compound  space group  case  method  remark  result  expt.
Ca2H3Br  P-3m1  (10-10) surface, 10.0 Å film  GW (G₀W₀@r2SCAN)  doubtful  calculated smallest direct gap 3.981 eV  -
(001) YZr<sub>5</sub>In<sub>6</sub> surface  No. 71  20.0 Å film  DFT (PBEsol)  -  surface energy 1.5 J/m²  -
ReO3-type WO<sub>3</sub>  -  -  r2SCAN meta-GGA  -  lattice constant a 3.808 Å  a = 3.772 Å (powder)
Ti<sub>3</sub>AlC  No. 12  As atom occupying an Al lattice site, 1 in 7  r2SCAN meta-GGA  -  density of states within about 0.4 eV of the Fermi level 0.731 states/eV per atom  -